r2SCAN gives Zn₅₆Mo₈F (F4̄3m, #216) (nonmagnetic calculation) a volume of 14.3 A^3/atom.
r2SCAN predicts that GdO₂H₂Cl (P2₁/m, #11) has a volume of 12.1 A^3/atom. As measured, GdO2H2Cl (P21/m) has a volume of 12.16 Å³/atom (293 K, diffraction).
r2SCAN gives Mg2CdTeO6 (R3) a volume of 11.4 A^3/atom.
r2SCAN predicts that Sr4Pt (Cmce) has a volume of 46.0 A^3/atom.
r2SCAN gives Ga₄CoTbGe (P4/mmm, #123) a volume of 17.1 A^3/atom.
r²SCAN+rVV10 gives In₂Li₂GeSe₆ (Cc, #9) a volume of 25.8 A^3/atom. In experiments on it, the volume is 25.68 Å³/atom (296 K, diffraction).
r2SCAN predicts that TiZr₄N₄ (C2/m, #12) has a volume of 12.9 A^3/atom.
r²SCAN+rVV10 gives Zn2Ta2VO8 (C2/c) a volume of 11.2 A^3/atom.
r2SCAN gives LaAgOSe (P4/nmm) a volume of 20.1 A^3/atom.
r2SCAN gives Au₅Ag₂ (C2/c, #15) a volume of 17.5 A^3/atom.
r²SCAN+rVV10 predicts that Sr3Ga2N4 (Pnna) has a volume of 15.9 A^3/atom.
r2SCAN predicts that InMg₆LiO₈ (Fm3̄m, #225) has a volume of 9.7 A^3/atom.
r²SCAN+U predicts that YBiFe₆B₈O₂₄ (P2, #3) has a volume of 10.1 A^3/atom.
r2SCAN predicts that ZrPbO₄ (I4₁/a, #88) has a volume of 12.2 A^3/atom.
PBEsol predicts that Ir₂SrGe₂ (I4/mmm, #139) has a volume of 18.6 A^3/atom.
r²SCAN+U gives Mo₈ZrSc₇Ba₁₆O₄₈ (I4/mmm, #139) a volume of 13.8 A^3/atom.
r2SCAN gives Pd₂BiTe₂ (P6₃/mmc, #194) a volume of 24.5 A^3/atom.
r2SCAN predicts that BiInO4 (I41md) has a volume of 13.4 A^3/atom.
r²SCAN+rVV10 gives ZrMg₂N₂ (P3̄m1, #164) a volume of 13.6 A^3/atom.
rev-vdW-DF2 gives Sn₁₅CH₆₄ (P1, #1) a volume of 15.8 A^3/atom.
r2SCAN gives CaSmAlO4 (I4mm) a volume of 11.5 A^3/atom.
r²SCAN+rVV10 predicts that SnScNaO₄ (Pmc2₁, #26) has a volume of 11.8 A^3/atom.
HSE06 gives Ag₂SiS₃ (P2₁/c, #14) a volume of 22.1 A^3/atom.
r²SCAN+rVV10 gives Pd₃Se₄ (R3̄m, #166) a volume of 19.5 A^3/atom.